Experimentally, AgGaSe2 (I-42d) has a band gap of 1.79 eV (single crystal, 80 K, optical absorption edge). Within GW (G0W0 from r2SCAN), chalcopyrite AgGaSe2 [I-42d] is found to have a computed band gap of 1.66 eV. monoclinic strontium titanium osmium oxide (SrTiOsO₆) [C2, No. 5] was studied in r²SCAN, where its computed band gap equals 0.67 eV.